DFT results

DFT-r2SCAN gives lanthanum boride (La3B2) (space group P4/mbm, no. 127) a formation energy of -0.3 eV/atom.

r2SCAN+rVV10 predicts that lanthanum tin oxide (La2SnO5) (space group P6_3/mmc, no. 194) has a formation energy of -2.9 eV/atom.

r2SCAN+U gives calcium copper oxide (CaCu2O3) (space group Pmmn, no. 59) a formation energy of -1.6 eV/atom.

DFT-r2SCAN predicts that Sr3V2MoGe3 (space group Pmma) has a formation energy of -0.5 eV/atom.

DFT-r2SCAN gives lanthanum aluminum tungsten nitride (La2AlWN5) (space group P2_1/c, no. 14) a formation energy of -1.3 eV/atom.

DFT-r2SCAN gives YScV2Ge2 (space group I4mm) a formation energy of -0.7 eV/atom.

r2SCAN+U predicts that lithium manganese oxide (Li10MnO6) (space group Pc, no. 7) has a formation energy of -2.0 eV/atom.

r2SCAN+U+rVV10 predicts that CuSiO3 (space group Pbca, no. 61) has a formation energy of -2.1 eV/atom.

r2SCAN+rVV10 gives gold ruthenium selenide (Au2RuSe3) (space group C2/m, no. 12) a formation energy of -0.1 eV/atom.

r2SCAN+rVV10 gives zinc platinum sulfide (ZnPtS2) (space group P-3m1, no. 164) a formation energy of -0.5 eV/atom.

r2SCAN+U gives CaCu3HfTc3O12 (space group P2_1/m, no. 11) a formation energy of -2.0 eV/atom.

r2SCAN+rVV10 gives bismuth platinum sulfide (BiPtS3) (space group C2/m, no. 12) a formation energy of -0.3 eV/atom.

Measurements on FeAsO4 (P21/c) find a formation enthalpy of -899 kJ/mol (298.15 K, calorimetry). r2SCAN+U gives FeAsO4 (space group I4_1md, no. 109) a formation energy of -1.5 eV/atom.

r2SCAN+U gives chromium molybdenum oxide (CrMo2O6) (space group Pnnm, no. 58) a formation energy of -2.1 eV/atom.

DFT-r2SCAN predicts that lanthanum tungsten nitride (La2WN4) (space group Fddd, no. 70) (non-spin-polarized) has a formation energy of -1.4 eV/atom.

r2SCAN+rVV10 predicts that cobalt gold selenide (Co2Au2Se5) (space group C2/m, no. 12) has a formation energy of -0.2 eV/atom.

r2SCAN+rVV10 gives Bi2RuO5 (space group R-3m) a formation energy of -1.1 eV/atom.

DFT-r2SCAN predicts that Ti5Fe2GeC5 (space group P4/mmm, no. 123) has a formation energy of -0.7 eV/atom.

DFT-r2SCAN predicts that La2Ni (space group Pnma) (no spin) has a formation energy of -0.2 eV/atom.

DFT-r2SCAN predicts that lanthanum rhodium hydride (La4RhH8) (space group Pm-3m, no. 221) has a formation energy of -0.6 eV/atom.

DFT-r2SCAN predicts that hafnium tantalum aluminum silicide (Hf3Ta2Al2Si) (space group Cmcm, no. 63) has a formation energy of -0.5 eV/atom.

DFT-r2SCAN gives ClF5 (space group Pnma, no. 62) a formation energy of -0.7 eV/atom.

r2SCAN+rVV10 predicts that titanium gold phosphide (TiAuP) (space group Pnma, no. 62) has a formation energy of -0.6 eV/atom.

r2SCAN+U predicts that Co2GeO5 (space group C2/c, no. 15) has a formation energy of -1.4 eV/atom.

r2SCAN+rVV10 gives magnesium titanium selenide (Mg3TiSe5) (space group P2_1/m, no. 11) a formation energy of -1.4 eV/atom.

r2SCAN+rVV10 gives HfGe4Bi5 (space group Pm, no. 6) a formation energy of -0.1 eV/atom.

DFT-PBEsol gives Fe7Al8 intermetallic (space group P4/mmm, no. 123) a formation energy of -0.3 eV/atom.

DFT-r2SCAN predicts that CoNi4GeTe2 (space group R-3m, no. 166) has a formation energy of -0.1 eV/atom.

DFT-HSE06 gives CsMn4SbS3 (space group Cmcm, no. 63) a formation energy of -1.0 eV/atom.

DFT-r2SCAN predicts that gallium molybdenum oxide (GaMo3O6) (space group P-1, no. 2) has a formation energy of -1.8 eV/atom.

DFT-r2SCAN gives YHfGe2N5 (space group P-1, no. 2) a formation energy of -1.0 eV/atom.

r2SCAN+rVV10 gives Ga2SiTe5 (space group Cc, no. 9) a formation energy of -0.2 eV/atom.